Calculated properties

Task: estimate the r2SCAN result for Sr3Rh4As4 in Pmmm.
Answer: permittivity at 633 nm (ε1) -0.73 and permittivity at 633 nm (ε2) 15

Q: What does r2SCAN give for GdRu2 in P63/mmc?
A: The volume is 17.9 Å³/atom.

Task: estimate the r2SCAN result for Y2AgAu4Ga3 in P-4m2.
Answer: volume 20.0 Å³/atom

Q: What does r2SCAN give for Mn2Au8In in #12?
A: The nearest neighbours (Mn–Au) is 2.80 Å and the nearest neighbours (Au–In) is 2.91 Å.

Task: estimate the HSE06 result for alpha-NiMoO4 in C2/m.
Answer: sizes of the largest moments within atomic spheres (Ni) 1.71 μB
In the lab, it shows an ordered moment of 1.62 μB (for Ni, 1.5 K, neutron powder diffraction).

Q: What does r2SCAN give for Sr3Ag2Zn4 in #12?
A: The resistivity times mean free path along worst axis is 21.0 ×10⁻¹⁶ Ω m².

Task: estimate the r2SCAN result for Cu6AuZn in #187.
Answer: states at Fermi level with spin-orbit coupling 0.29 per eV per atom

Q: What does r2SCAN+rVV10 give for Ba8Se3S4 in #12?
A: The volume is 36.1 Å³/atom.

Q: What does r2SCAN+U give for BaCo(SeO3)2 in C2/c?
A: The quadrupole coupling size (Co) is 58.1 MHz, the highest NQR line (Co) is 11.3 MHz, the field gradient Vzz (Se) is -32.7 ×10²¹ V/m² and the field gradient's asymmetry (Se) is 0.11.

Task: estimate the r2SCAN result for SrCl2F8 in #97.
Answer: nearest neighbours (Cl–F) 1.82 Å and nearest neighbours (Sr–F) 2.53 Å

Task: estimate the r2SCAN+rVV10 result for CrS6F2 in #12.
Answer: electron mass within layers 2.4 m_e, electron density of states mass 3.3 m_e, effective density of conduction states at 300 K 1.5e+20 per cm³, distance to the next conduction band of its spin 0.16 eV, hole mass 1.9 m_e and hole mass within layers 1.4 m_e

Q: What does r2SCAN give for Co3Ir in #139?
A: The site moments (Ir) is 0.84 μB.

Task: estimate the r2SCAN result for Y3MnAl3Si2 in #189.
Answer: mean Bader basin volume (Y) 15.8 Å³, mean Bader basin volume (Mn) 21.9 Å³, mean Bader basin volume (Al) 15.5 Å³ and mean Bader basin volume (Si) 29.6 Å³

Task: estimate the r2SCAN result for Cu2HfGa in #194.
Answer: wavelength (dip in reflectance) 700 nm and reflectance (dip in reflectance) 43 %

Task: estimate the r2SCAN+rVV10 result for Ca3N in #193.
Answer: elastic constant (C11) 48.2 GPa, elastic constant (C12) 14.1 GPa, elastic constant (C13) 4.9 GPa, elastic constant (C33) 116 GPa and elastic constant (C44) 5.7 GPa

Task: estimate the r2SCAN+rVV10 result for C15H17AuBrN5 in #2.
Answer: field gradient Vzz (Br) 1.12 ×10²¹ V/m², field gradient's asymmetry (Br) 0.91, quadrupole coupling size (Br) 8.36 MHz and highest NQR line (Br) 4.73 MHz

Task: estimate the r2SCAN result for Na3In3IrO8 in #166.
Answer: mean Bader charge (Na) 0.88 e, mean Bader charge (In) 1.88 e, mean Bader charge (Ir) 1.70 e and mean Bader charge (O) -1.25 e

Q: What does r2SCAN give for Na3Pb2US6 in #12?
A: The electron mass (along a) is 14 m_e and the electron mass (along b) is 24 m_e.

Task: estimate the r2SCAN result for Co2NiPtN in #123.
Answer: magnetisation 0.97 T and spin polarisation at Fermi level -81 %

Task: estimate the r2SCAN+rVV10 result for TlPmGeBr6 in P312 (remark: 4f levels left out).
Answer: calculated least direct gap 3.64 eV, calculated band gap with spin-orbit coupling 3.19 eV and calculated least direct gap with spin-orbit coupling 3.38 eV

Q: What does r2SCAN give for SrGaSi in #187?
A: The states at the Fermi level is 0.32 per eV per atom.

Task: estimate the r2SCAN result for Zn3SeS2 in Cc.
Answer: mean Bader charge (Zn) 0.92 e, mean Bader charge (Se) -0.84 e and mean Bader charge (S) -0.96 e

Q: What does r2SCAN give for Tm4Ni13C4 in #65?
A: The mean Bader basin volume (Tm) is 14.1 Å³, the mean Bader basin volume (Ni) is 12.8 Å³ and the mean Bader basin volume (C) is 9.2 Å³.

Q: What does r2SCAN give for MgPtPuO6 in P-31c?
A: The nearest neighbours (Pt–O) is 2.01 Å, the nearest neighbours (Pu–O) is 2.08 Å and the nearest neighbours (Mg–O) is 2.12 Å.